Calculated properties

Ruddlesden-Popper Sr3Mo2O7, -2% biaxial strain parallel to (001) | PBE | lattice constant a: 3.916 Å | lattice constant c: 20.97 Å | density: 5.853 g/cm³ | mean distance to the nearest neighbour: 2.136 Å | shortest distance from Sr to its first shell of neighbours: 2.462 Å | longest distance from Sr to its first shell of neighbours: 2.816 Å; vs observed: unstrained Sr3Mo2O7 (I4/mmm): a = 3.967, c = 20.588 Å (powder, X-ray diffraction)
tetragonal V8CP (space group No. 123), at a pressure of 6 GPa | PBE | lattice constant a: 4.125 Å | lattice constant c: 8.020 Å | density: 5.481 g/cm³ | mean distance to the nearest neighbour: 2.159 Å | mean distance from the P site to its 6 nearest neighbours: 2.095 Å
Mo2O3S3 (space group C2/m), at 2.5 GPa | PBEsol | lattice constant a: 8.413 Å | lattice constant b: 9.274 Å | lattice constant c: 3.743 Å | density: 3.822 g/cm³ | mean distance to the nearest neighbour: 2.041 Å | shortest distance from O to its first shell of neighbours: 1.865 Å
HfNb3O8 (space group P-4m2), at 12 GPa | PBE | lattice constant a: 3.978 Å | lattice constant c: 9.044 Å | density: 6.791 g/cm³ | mean distance to the nearest neighbour: 2.004 Å | mean distance from the Nb site to its 6 nearest neighbours: 2.028 Å
tetragonal IrMn (space group No. 123), uniaxial [110] strain of -3% | LDA | lattice constant a: 2.584 Å | lattice constant c: 3.616 Å | density: 17.02 g/cm³ | mean distance to the nearest neighbour: 2.543 Å | shortest distance from Mn to its first shell of neighbours: 2.543 Å | longest distance from Mn to its first shell of neighbours: 2.597 Å; vs observed: unstrained IrMn (P4/mmm): a = 2.726, c = 3.643 Å (diffraction)
tetragonal TaSbO5 (space group No. 107) | PBEsol | lattice constant a: 5.283 Å | lattice constant c: 9.235 Å | density: 4.930 g/cm³ | mean distance to the nearest neighbour: 1.894 Å
platinic oxide, 2D slab | PBEsol | lattice constant a: 3.119 Å | mean distance to the nearest neighbour: 2.029 Å | height between the outermost atoms: 1.871 Å | shortest distance from Pt to its first shell of neighbours: 2.029 Å | longest distance from Pt to its first shell of neighbours: 2.029 Å
AgBiCl4, 2D slab, uniaxial ε = +4% along the shortest lattice translation | PBEsol | lattice constant a: 4.129 Å | lattice constant b: 6.911 Å | mean distance to the nearest neighbour: 2.707 Å | height between the outermost atoms: 3.097 Å | shortest distance from Bi to its first shell of neighbours: 2.676 Å | longest distance from Bi to its first shell of neighbours: 2.762 Å
monoclinic Nb6C5 (space group No. 12) | LDA | lattice constant a: 5.424 Å | lattice constant b: 9.373 Å | lattice constant c: 5.414 Å | density: 7.912 g/cm³ | mean distance to the nearest neighbour: 2.127 Å | β of the conventional cell: 109.6 °; vs observed: a = 5.447, b = 9.435, c = 5.447 Å (diffraction, on the paper's own axes)
In5NP3As (space group P1), Cm order | PBE | lattice constant a: 4.105 Å | lattice constant b: 5.778 Å | lattice constant c: 10.95 Å | density: 5.107 g/cm³ | mean distance to the nearest neighbour: 2.439 Å
WMo3S8 (space group P-6m2) | PBE+D3(BJ) | lattice constant a: 3.149 Å | lattice constant c: 24.17 Å | density: 5.825 g/cm³ | mean distance to the nearest neighbour: 2.401 Å
GeSiN2O (space group P21), +2% uniaxial strain along [010] | PBEsol | lattice constant a: 5.372 Å | lattice constant b: 5.101 Å | lattice constant c: 5.395 Å | density: 3.639 g/cm³ | mean distance to the nearest neighbour: 1.710 Å | shortest distance from O to its first shell of neighbours: 1.643 Å
orthorhombic La3ReO8 (space group No. 63) | PBEsol | lattice constant a: 8.627 Å | lattice constant b: 12.33 Å | lattice constant c: 6.208 Å | density: 7.351 g/cm³ | mean distance to the nearest neighbour: 2.076 Å | shortest distance from Re to its first shell of neighbours: 1.840 Å
trigonal Ti2HfCN2 (space group No. 156) | PBEsol | lattice constant a: 3.082 Å | lattice constant c: 7.485 Å | density: 8.476 g/cm³ | mean distance to the nearest neighbour: 2.152 Å | shortest distance from C to its first shell of neighbours: 2.152 Å | longest distance from C to its first shell of neighbours: 2.219 Å
monoclinic Rb2Ni2O3F2 (space group No. 12) | PBE+U | lattice constant a: 11.67 Å | lattice constant b: 8.478 Å | lattice constant c: 6.712 Å | β of the conventional cell: 91.80 °
YSc6InN8 (space group C2/m), +0.8% uniaxial strain along [001] | PBE | lattice constant a: 10.29 Å | lattice constant b: 4.601 Å | lattice constant c: 9.233 Å | density: 4.979 g/cm³ | mean distance to the nearest neighbour: 2.256 Å | shortest distance from N to its first shell of neighbours: 2.213 Å
monoclinic HfPtS4 (space group No. 10), -2% biaxial strain parallel to (100) | PBE+D3(BJ) | lattice constant a: 5.719 Å | lattice constant b: 3.524 Å | lattice constant c: 5.764 Å | density: 7.179 g/cm³ | mean distance to the nearest neighbour: 2.438 Å | shortest distance from S to its first shell of neighbours: 2.410 Å
Pb2Hg2SeTe3 (space group Cm), -1.2% uniaxial strain along [010] | PBE | lattice constant a: 16.13 Å | lattice constant b: 4.530 Å | lattice constant c: 7.981 Å | density: 7.374 g/cm³ | mean distance to the nearest neighbour: 2.845 Å | shortest distance from Hg to its first shell of neighbours: 2.711 Å
orthorhombic W4Ag (space group No. 69) | PBE | lattice constant a: 3.180 Å | lattice constant b: 4.474 Å | lattice constant c: 23.12 Å | density: 17.03 g/cm³ | mean distance to the nearest neighbour: 2.736 Å | shortest distance from Ag to its first shell of neighbours: 2.744 Å
Ta2AsP (space group Imm2), +0.8% biaxial strain in the (100) plane | PBEsol | lattice constant a: 3.328 Å | lattice constant b: 3.417 Å | lattice constant c: 11.54 Å | density: 11.83 g/cm³ | mean distance to the nearest neighbour: 2.542 Å | shortest distance from Ta to its first shell of neighbours: 2.513 Å
t-zirconium oxide, +1.2% biaxial strain parallel to (001) | PBE | lattice constant a: 3.666 Å | lattice constant c: 5.256 Å | density: 5.793 g/cm³ | mean distance to the nearest neighbour: 2.091 Å | shortest distance from Zr to its first shell of neighbours: 2.091 Å | longest distance from Zr to its first shell of neighbours: 2.091 Å; vs observed: unstrained ZrO2 (P42/nmc): a = 3.592, c = 5.179 Å (diffraction); unstrained ZrO2 (tetragonal, P42/nmc): density 6.1 g/cm³ (high-temperature form)
rhombohedral bismuth nickel oxide (space group No. 161), FM spin arrangement | PBE | lattice constant a: 5.500 Å | lattice constant c: 13.39 Å | density: 8.968 g/cm³ | mean distance to the nearest neighbour: 2.046 Å
W3MoO12 (space group P4), -1% biaxial strain in the (001) plane | PBEsol | lattice constant a: 5.187 Å | lattice constant c: 7.907 Å | density: 6.551 g/cm³ | mean distance to the nearest neighbour: 1.824 Å | shortest distance from W to its first shell of neighbours: 1.751 Å | longest distance from W to its first shell of neighbours: 1.900 Å
orthorhombic La2TiAl3O9 (space group No. 65), at a pressure of 3 GPa | PBEsol | lattice constant a: 5.245 Å | lattice constant b: 15.59 Å | lattice constant c: 3.709 Å | density: 6.031 g/cm³ | mean distance to the nearest neighbour: 1.976 Å | mean distance from the Ti site to its 12 nearest neighbours: 2.562 Å